Simulation summary

Calculations on FLi$_2$N [P$\bar{6}$m2] with SevenNet-l3i5 (machine-learned potential) yield a formation energy of -1.55 eV/atom.

Calculations on Hf2SnSiO8 [I-4m2] with LDA yield a formation energy of -3.16 eV/atom.

With GGA-PBE, we obtain for HfO$_8$SnZr$_2$ [I$\bar{4}$] (remark: doubtful: it includes the strain energy of another functional's geometry) a formation energy of -2.96 eV/atom.

With GGA-PBEsol, we obtain for KYAu10 [P6/mmm] a formation energy of -0.26 eV/atom.

Calculations on Ga$_3$InP$_4$ [R3m] with PET-OMAD-S (machine-learned potential) yield a formation energy of -0.33 eV/atom.

With GGA-PBEsol, we obtain for CuMgP [Pnma] (remark: doubtful: it includes the strain energy of another functional's geometry) a formation energy of -0.47 eV/atom.

With revPBE, we obtain for HfPbSi2O8 [Pmmm] (remark: doubtful: it includes the strain energy of another functional's geometry) a formation energy of -1.87 eV/atom.

With MACE-MPA-0 (machine-learned potential), we obtain for Si$_5$W$_3$Zr [Cm] a formation energy of -0.23 eV/atom.

Calculations on InN$_2$Sc [Cm] with GGA-PBE (remark: doubtful: it includes the strain energy of another functional's geometry) yield a formation energy of -0.77 eV/atom.

Calculations on CuInC2O6 [R-3] with MACE-MPA-0 (machine-learned potential) yield a formation energy of -1.37 eV/atom.

Calculations on O$_8$SiTi$_3$ [P2/m] with GGA-PBEsol yield a formation energy of -3.03 eV/atom.

Experimentally, O2Si (P3221) has a formation enthalpy of -911 kJ/mol (α-quartz, 298 K). Calculations on quartz (O$_2$Si) [P3$_2$21] with SCAN (remark: doubtful: it includes the strain energy of another functional's geometry) yield a formation energy of -3.09 eV/atom.

With GGA-PBEsol, we obtain for LaNb$_2$O$_8$Y [C2] a formation energy of -3.27 eV/atom.

With MACE-MPA-0 (machine-learned potential), we obtain for TiNb2Mo3Co7 [R3m] a formation energy of -0.13 eV/atom.

Calculations on LaMg$_2$Pt$_9$ [R$\bar{3}$m] with PET-OMat-S (machine-learned potential) yield a formation energy of -0.67 eV/atom.

As measured, InTe (I4/mcm) has a formation enthalpy of -71.2 kJ/mol, or -0.369 eV/atom (298.15 K, direct synthesis in a calorimetric bomb). With PBE+D3(BJ), we obtain for InTe [P$\bar{6}$m2] a formation energy of -0.27 eV/atom.

With LDA, we obtain for Al$_2$AsP [R3m] a formation energy of -0.53 eV/atom.

Calculations on ReSSe [P$\bar{3}$m1] with rev-vdW-DF2 yield a formation energy of -0.23 eV/atom.

With MACE-MPA-0 (machine-learned potential), we obtain for HfSi$_4$Ti [Amm2] a formation energy of -0.57 eV/atom.

Calculations on Nb$_3$Si$_4$Zr [Pm] with PET-MAD-S 1.6 (machine-learned potential) yield a formation energy of -0.74 eV/atom.

With PET-MAD-S 1.6+D3(BJ) (machine-learned potential), we obtain for Ga4Al3As7 [R3m] (R3m order with 29% unlike pairs) a formation energy of -0.51 eV/atom.

Calculations on GaO$_6$Sc$_3$ [R32] (R32 ordered phase, 50% dissimilar pairs) with GGA-PBE yield a formation energy of -3.07 eV/atom.

Calculations on MoN$_4$Ti$_2$Zr [P4/mmm] with MACE-MPA-0 (machine-learned potential) yield a formation energy of -1.36 eV/atom.

As measured, Cu2GeSe3 (Cc) has a formation enthalpy of -173.9 kJ/mol (powder, 298 K, EMF with a solid Cu+ electrolyte). Calculations on Cu$_2$GeSe$_3$ [Cc] with GGA-PBEsol yield a formation energy of -0.23 eV/atom.

With SevenNet-l3i5 (machine-learned potential), we obtain for NiPtSi$_4$Zr$_2$ [Pm] a formation energy of -0.62 eV/atom.

With GGA-PBE, we obtain for TaZrCN [R3m] (remark: doubtful: it includes the strain energy of another functional's geometry) a formation energy of -1.24 eV/atom.

With LDA, we obtain for AlGaS$_3$ [R32] a formation energy of -0.97 eV/atom.

When GaP (F-43m) is measured, the formation enthalpy is -24 kcal/mol (298 K). Calculations on GaP with LDA (remark: doubtful: it includes the strain energy of another functional's geometry) yield a formation energy of -0.39 eV/atom.

With rSCAN, we obtain for Al$_3$As$_2$P [Cmc2$_1$] a formation energy of -0.68 eV/atom.

Calculations on Ge$_2$SSe$_2$Sn$_2$Te [Pm] with r²SCAN (remark: doubtful: it includes the strain energy of another functional's geometry) yield a formation energy of -0.24 eV/atom.

Calculations on GeO$_8$Si$_2$Sn [P3m1] with SCAN (remark: doubtful: it includes the strain energy of another functional's geometry) yield a formation energy of -2.17 eV/atom.

With GGA-PBEsol, we obtain for Ba$_2$O$_9$PbZr$_3$ [P4/mmm] a formation energy of -3.08 eV/atom.